r²SCAN gives the (211) surface of Tm3Ni6Al2 in Im-3m (ending in half a plane of Al over Tm) a work function of 3.25 eV. r²SCAN predicts that the (001) face of Mg₆GaGe₂ in Immm, No. 71 (top layer half a plane of Mg₂Ga, then Mg₂Ge) has a work function of 3.80 eV. r²SCAN gives the (010) surface of Ba2SrO3 in Fddd (ending in Ba2SrO3 over Ba2SrO3) a surface energy of 0.45 J/m². r²SCAN gives the (0001) face of takedaite (calcium orthoborate) (top layer BO₃, then 3 Ca) a filled surface states above valence top of 0.21 eV, an empty surface states below conduction bottom of 0.72 eV and a tensile surface stress averaged over directions of -0.2 N/m. r²SCAN predicts that the (011) face of Ti₃CN₂ in Immm, No. 71 (top layer half a plane of Ti, then N, Ti and C) has a work function of 2.26 eV. r²SCAN gives the (001) surface of RuIn3 in P42/mnm (ending in half a plane of In over In, from the bulk band edges) an electron affinity of 3.67 eV. When PbTe (Fm-3m) is measured, the volume is 29.18 Å³/atom (diffraction). r2SCAN+rVV10 predicts that B1 lead telluride has a volume of 34.2 Å³ per atom. HSE06 gives the Ti-vacancy pair (Ti_Hf–V_Hf) in ferroelectric orthorhombic hafnia (remark: Ti_Hf–v_Hf(-5) may not be converged; Ti_Hf–v_Hf(-6) may not be converged; Ti_Hf–v_Hf can rearrange into a lower defect) a transition level above valence band (-5/-6) of 5.78 eV and a transition level below conduction band (-5/-6) of 0.30 eV.